Calculated properties

Task: estimate the optB86b-vdW result for MgFe2O4 (Imma).
Answer: volume 10.3 Å³/atom
In experiments on MgFe2O4 (P4122), the volume is 9.98 Å³/atom (diffraction).